Calculated properties

formula; symmetry; case; method; calculated band gap [eV]; measured
hexagonal WMoS4; P-6m2; -2% (0001) biaxial strain; HSE; 1.38; unstrained WMoS4 (alloy, P63/mmc): band gap = 1.4 eV (photoluminescence at ambient conditions)
cristobalite-type germanium oxide; P41212; -0.8% (110) biaxial strain; HSE06@PBE; 5.30; unstrained GeO2 (rutile, P42/mnm): band gap = 4.68 eV (10 K, optical absorption)
orthorhombic MoPtNiAl3; Amm2; [100] axis strained uniaxially by -1.2%; GGA-PBEsol; 0.00; -
orthorhombic Pb3GeSn2; Imm2; -; RPBE; 0.00; -
tetragonal tungsten digermanide; I4/mmm; [001] axis strained uniaxially by -1.5%; GGA-PBEsol; 0.00; -
hexagonal gallium sesquiselenide; P6122; under an applied pressure of 4.5 GPa; GGA-PBEsol; 1.12; Ga2Se3 (phase not stated) at ambient pressure: band gap = 1.9 eV
GeSe; -; sheet; LDA; 0.97; -
Sn2SeTe; R-3m; +6.75% shear strain between [1-100] and [0001]; GGA-PBE; 0.00; -
orthorhombic BaAg2ZrTe4; Cmm2; -; HSE06@PBE; 1.93; -
cubic KRbMn2F6; Fm-3m; -; rSCAN; 3.62; -
PBr3; P63; -; PBE0; 4.74; -
trigonal MgCdHgSe3; P3m1; -; r2SCAN+rVV10; 0.63; -